DFT results

formula; symmetry; case; functional; remark; result; expt.
Ti2Ru5Al3; #10; (110) face, film thickness 8.3 Å; PBEsol; -; surface energy 3.0 J/m2; -
Ru2AgCu3; #38; (010) face, film thickness 7.5 Å; HSE06; doubtful: it includes the strain energy of another functional's geometry; surface energy 1.3 J/m2; -
Sc2Mn3Cd4; #69; -; r2SCAN+rVV10; -; magnetic moment 1.1 μB/atom; -
PdP2S6; #5; -; HSE06+D3; -; "lattice constant a 5.762 Å; lattice constant b 9.980 Å; lattice constant c 6.853 Å; density 3.159 g/cm³; mean distance to the nearest neighbour 2.059 Å; β of the conventional cell 105.7 °"; -
AlBiS2; R-3m; (11-20) surface, 7.0 Å film; HSE06; -; ionization potential 4.8 eV; -
Mo2Ga2C; #194; -; r2SCAN; -; "lattice constant a 3.040 Å; lattice constant c 18.01 Å"; a = 3.031, c = 18.11 Å
TaAs; I41md; Nb substituting for As, 1 in 18; r2SCAN; -; substitution energy 4.0 eV; -
Ti11NbNi12Ag6; #38; -; r2SCAN; -; density of states within about 0.4 eV of the Fermi level 0.759 states/eV per atom; -
CaY3; #187; (11-20) face, film thickness 3.6 Å; HISS; doubtful: it includes the strain energy of another functional's geometry; surface energy 0.9 J/m2; -
Ga2Te5; #87; substitutional vanadium on the Ga site, site fraction 1/8; r2SCAN+D3(BJ)-ATM; doubtful: it includes the strain energy of another functional's geometry; substitution energy 0.5 eV; -
perovskite CaPbO3; -; (100) face, film thickness 11.8 Å; r2SCAN; -; ionization potential 6.5 eV; -
ZnAl3; #12; (010) face, film thickness 4.2 Å; vdW-DF3-opt1; doubtful: it includes the strain energy of another functional's geometry; surface energy 1.1 J/m2; -
Sn3Si4Ge7; R3; -; r2SCAN; -; "computed widest gap near the Fermi level 0.695 eV; computed gap between filled and empty levels 0.695 eV"; -
Fe8Co2Si; C2/m; (100) surface, 13.7 Å film; PBEsol; -; work function 4.5 eV; -
Fe2Mn; P-3m1; -; PET-OMat-S (machine-learned potential); -; volume 11 Å³/atom; -
Ni8Sb; #139; (101) face, film thickness 12.9 Å; HSE12s; doubtful: it includes the strain energy of another functional's geometry; surface energy -0.3 J/m2; -
In2GaAs2Sb; #119; substitutional Hf on the In site, site fraction 1/10; MS-PBEl; doubtful: it includes the strain energy of another functional's geometry; substitution energy 0.8 eV; -
TiNbAu; #129; neutral Au on the Nb site, pure-element reservoirs, 24-atom supercell; PET-OMat-S (machine-learned potential); -; formation energy -0.3 eV; -
CrRh5; P-62m; (10-10) surface, 16.0 Å film; HSE12s; -; density of states within about 0.2 eV of the Fermi level 0.806 states/eV per atom; -
LaZn3Si; #107; (100) face, film thickness 6.2 Å; vdW-DF2; doubtful: it includes the strain energy of another functional's geometry; surface energy 1.1 J/m2; -
Ti2VSi2Ge; #65; -; r2SCAN; -; bulk modulus 146 GPa; -
Hf4RhAu; P4/mmm; neutral Hf vacancy (12-fold site), 24-atom cell, from the pure elements; PET-OMat-S (machine-learned potential); -; formation energy 3.1 eV; -
BaRh2F12; #2; two-dimensional (2D) nanosheet, 1 monolayer; r2SCAN; -; magnetic moment 0.3 μB/atom; -
Sc2IrCu; P4/mmm; neutral Ir-on-Cu antisite, 32-atom cell, from the pure elements; PET-OMat-S (machine-learned potential); -; formation energy -1.5 eV; -
Y3AgCu2; #123; (110) face, film thickness 9.8 Å; N12; -; density of states within about 0.2 eV of the Fermi level 0.850 states/eV per atom; -
Sr2Au4ZnSi3; #21; substitutional Sn on the Si site (5-fold site), site fraction 1/9; PBEsol; -; substitution energy -0.1 eV; -
Zn8S5Te3; #8; neutral vacant S site (site 4 of 5), pure-element reservoirs, 32-atom supercell; MS-B86bl; doubtful: it includes the strain energy of another functional's geometry; formation energy 3.3 eV; -
W4C3; R-3m; neutral C interstitial, 28-atom cell, C-rich; HSE06; doubtful: it includes the strain energy of another functional's geometry; formation energy 0.2 eV; -
Rb2BaCd2SeS3; #8; -; HSE06; -; energy of mixing from Rb2BaCd2Se4 and Rb2BaCd2S4 in the C2/m structure 6.727 meV/atom; -
Cd2Zn2STe3; Pm; In substituting for Zn (next to 4 Te), 1 in 8; r2SCAN; doubtful; substitution energy 1.1 eV; -
Cd6HgS3Te4; #160; neutral vacant Cd site (site 4 of 6), 42-atom host supercell; HSE06; -; "computed widest gap near the Fermi level 0.514 eV; computed gap between filled and empty levels 0.000 eV"; -
dolomite-type CaCoC2O6; -; -; HISS; -; "computed widest gap near the Fermi level 5.964 eV; computed gap between filled and empty levels 5.964 eV; largest spin moment on one atom 2.748 μB"; -